Calculated properties

Q: What does r2SCAN give for Y2PtGe (P21/m, no. 11)?
A: The mean ε2 of the transitions between bands from 800 to 2500 nm is 26.7, the mean absorption of a small sphere in water from 700 to 1350 nm is 4.8 μm² per μm³ and the mean absorption of a small sphere in water from 400 to 700 nm is 20.1 μm² per μm³.

Task: estimate the vdW-DF-cx result for Sb3Te2Se (P-3m1, no. 164).
Answer: formation energy -0.14 eV per atom

Q: What does r2SCANh give for wurtz-stannite Li2CdGeO4?
A: The volume is 11.5 Å³ per atom.
Measurements on it find a volume of 11.65 Å³/atom (diffraction).

Q: What does r2SCAN give for ZrTa3C4 (I4/mmm)?
A: The density is 12.28 g/cm³, the energy above competing phases is 15 meV/atom and the states at Fermi level is 0.29 per eV per atom.

Q: What does phonons at Γ and the response to a field (r2SCAN+rVV10) give for HgZn3Te4 (I-42m) (temperature: 600, bands: hse06, carriers: electrons, doping: 19)?
A: The static permittivity, as AMSET was given it is 12.5 and the polar phonon's effective energy is 17 meV.

Q: What does r2SCAN+rVV10 give for Mg3Se2S (P-3m1)?
A: The volume is 19.3 Å³ per atom.

Task: estimate the r2SCAN result for ZrGeO4 (Cmmm, no. 65).
Answer: net magnetic moment 0.00 μB per atom

Q: What does PBEsol give for ScTe (P63/mmc, no. 194) (wavelength: 555, thickness: 200)?
A: The least plasma energy over polarisations is 1.77 eV, the ratio of the second-greatest to the greatest of the three principal plasma energies is 1, the reflectance at 555 nm is 25 %, the plasmonic quality −ε1/ε2 at 555 nm is 0.00, the lightness L* is 59.3 and the redness a* is 9.

Q: What does rev-vdW-DF2 give for BiScS3 (R3c)?
A: The volume is 23.7 Å³ per atom.

Q: What does r2SCAN give for the (10-14) surface plane of ZrFe3Ge2 (P63/mmc, no. 194)?
A: The work function is 4.33 eV.

Task: estimate the r2SCAN+rVV10 result for Ag2InAlSe4 (I-4, no. 82).
Answer: lattice thermal conductivity along a at 300 K by the Boltzmann equation in r2SCAN 0.54 W/(m K), lattice thermal conductivity along b at 300 K by the Boltzmann equation in r2SCAN 0.54 W/(m K), lattice thermal conductivity along c at 300 K by the Boltzmann equation in r2SCAN 0.44 W/(m K), free path beyond which half of the heat is carried at 300 K by the Boltzmann equation in r2SCAN 3.9 nm, mean lattice thermal conductivity with one isotope of each element at 300 K by the Boltzmann equation in r2SCAN 0.51 W/(m K) and share of the heat-carrying phonons' scattering that is by four-phonon collisions at 300 K by the Boltzmann equation in r2SCAN 38.1 %

Task: estimate the r2SCAN result for the (100) surface plane of CaPdIn4 (Cmcm, no. 63).
Answer: surface energy 0.83 J/m²

Task: estimate the r2SCAN result for GeAsN3 (P21, no. 4).
Answer: density 4.74 g/cm³, energy above competing phases 381 meV/atom and cohesive energy 3.92 eV/atom

Q: What does r2SCAN give for CsNiI3 (P63/mmc)?
A: The formation energy is -0.92 eV per atom.

Q: What does r2SCAN give for Ti2InN (P63/mmc, no. 194)?
A: The phonon-limited resistivity at 300 K along the best direction is 32.76 μΩ cm.

Task: estimate the r2SCAN result for Bi2MgTiO6 (P21/c).
Answer: bulk modulus 160 GPa

Q: What does r2SCAN+rVV10 give for HfSiS (P4/nmm)?
A: The formation energy is -1.30 eV per atom.

Q: What does r2SCAN give for AlAsO4 (I-4, no. 82)?
A: The density is 2.82 g/cm³, the energy above competing phases is 13 meV/atom and the cohesive energy is 5.10 eV/atom.
Measurements on AlAsO4 (P3121) find a density of 3.25 g/cm³.

Task: estimate the r2SCAN result for CsNa6Hg4 (P4/mmm).
Answer: contrast of the reflectance between polarisations at 350 nm 6 points

Task: estimate the r2SCAN+U result for Ba2CoGe2O7 (P-421m).
Answer: formation energy -2.38 eV per atom

Q: What does Boltzmann equation in r2SCAN give for AgSeO4 (C2/c) (remark: without scattering by spins)?
A: The ratio of the lattice thermal conductivity in r2SCAN at 300 K in the best direction to that in the worst is 3.86, the lattice thermal conductivity in r2SCAN at 300 K in the worst direction is 1.16 W/(m K) and the mean lattice thermal conductivity at 300 K by the Boltzmann equation in r2SCAN is 2.87 W/(m K).

Task: estimate the r2SCAN result for Nd2Er3Te6 (C2/m, no. 12).
Answer: plasma energy in r2SCAN 3.81 eV, resistivity at 300 K of a square wire 8 nm wide in r2SCAN 59.2 μΩ cm, phonon-limited resistivity at 77 K by Ziman's formula in r2SCAN 8.75 μΩ cm, Drude lifetime of the electrons at 300 K in r2SCAN 8.2 fs, rise of the phonon-limited resistivity with temperature at 300 K in r2SCAN 0.343 % per K and ratio of the highest to the lowest resistivity by direction in r2SCAN 1.52

Task: estimate the r2SCAN result for La2Al7 (P-3m1).
Answer: London penetration depth without defects in r2SCAN, with any correction for spin-orbit coupling 60 nm, coherence length without defects in r2SCAN, with any correction for spin-orbit coupling 2069 nm, product of λ and the phonons' mean square energy in r2SCAN, with any correction for spin-orbit coupling 207 meV², logarithmic mean energy of the phonons that couple in r2SCAN, with any correction for spin-orbit coupling 18.3 meV and thermodynamic critical field at 0 K 2 mT

Q: What does r2SCAN give for Zn2SiO4 phase III?
A: The lattice thermal conductivity in its best direction at 300 K by the Boltzmann equation in r2SCAN is 12.80 W/(m K).